First-principles data

According to r2SCAN, tetragonal Mn2Sr2SbAsF2 (P4mm, #99) has a formation energy from the elements of -2.1 eV/atom.
According to r2SCAN+rVV10, BaAg2P4 (Fddd) has a formation energy from the elements of -0.4 eV/atom.
At the r2SCAN level, β-K2SO4-type dibarium silicate shows a formation energy from the elements of -3.3 eV/atom. In the lab, Ba2SiO4 (Pnma) shows a formation enthalpy of -2297 kJ/mol (298 K, calorimetry).
At the r2SCAN level, orthorhombic Ni5LaP3 (Cmcm, #63) shows a formation energy from the elements of -0.9 eV/atom.